[PBE] Tm2Co2Tl (Pmc21): lattice parameter a = 3.812 Å, lattice parameter b = 7.185 Å, length of lattice vector c = 7.141 Å
[r²SCAN] TiO2 (P42/nmc) (remark: doubtful: it includes the strain energy of another functional's geometry): ΔE_f = -3.2 eV/atom; vs experimental value: TiO2 (phase not stated): formation enthalpy -944.7 kJ/mol (298 K)
[vdW-DF-C09] WMoSe4 (P3m1): ΔE_f = -0.4 eV/atom
[r²SCAN] CuAu-I ordered InGaAs2 (P-4m2): lowest zone-center optical phonon frequency (negative if imaginary) = 62.17 cm^-1
[r²SCAN] Hf4ZrNbN6 (P3m1), -1.5% biaxial strain in the (0001) plane: ε_zz (z normal to the (0001) plane) = 1.335 %
[RPBE] Ag2In2SnSb (P-4m2): volume per atom = 27 Å^3/atom
[PBEsol] AgInSe2 (P4/nmm), +1.5% biaxial strain in the (001) plane: lattice parameter a = 3.972 Å, length of lattice vector c = 11.21 Å, D_calc = 7.145 g/cm3, average nearest-neighbor distance = 2.742 Å, d_min(In–first shell) = 2.671 Å, longest center-to-vertex distance in the In coordination polyhedron = 2.843 Å; vs experimental value: unstrained AgInSe2 (chalcopyrite, I-42d): density 5.81 g/cm³ (X-ray)
[PBEsol] Zr5HfN6 (Pmmm): electronic DOS in a window of about ±0.4 eV centered on the Fermi energy = 0.309 states/eV per atom
[MACE-MPA-0 (machine-learned potential)] AlN (P63/mmc), started as NiAs type: elastic Debye temperature θ_D = 1220 K; vs experimental value: AlN (wurtzite, P63mc): Debye temperature 1150 K
[PBEsol] Ba2CuO2Cl (R-3m), -2% biaxial strain in the (0001) plane: lowest zone-center optical phonon frequency (negative if imaginary) = 43.02 cm^-1, direction-averaged optical dielectric constant = 3.844, directionally averaged long-wavelength refractive index = 1.960, signed birefringence (n_ε − n_ω) = -0.089
[GFN1-xTB (tight binding)] Co2Ni3Si10 (I4/mmm) (remark: without LO-TO splitting): highest phonon wavenumber at q = 0 (without LO–TO splitting) = 372 cm^-1
[PET-OMAD-S (machine-learned potential)] marcasite FeS2, +2% biaxial strain in the (001) plane, other dimensions held (remark: without LO-TO splitting): highest phonon wavenumber at q = 0 (without LO–TO splitting) = 431 cm^-1; vs experimental value: unstrained FeS2 (Pnnm): highest zone-centre phonon 455 cm⁻¹ (Raman scattering)
[LDA (VWN)] NbNiCo2 (P4/mmm): net spin moment = 0.2 μ_B/atom
[LDA] Mo4SSe7 (P3m1), +1% biaxial strain in the (0001) plane: CBM effective mass = 0.69 m₀
[PBEsol] TaNbO5 (Pm): ΔE_f = -2.8 eV/atom
[PET-OMAD-S (machine-learned potential)] SnSi4C5 (I-4m2), -1.5% biaxial strain in the (100) plane: volume per atom = 11 Å^3/atom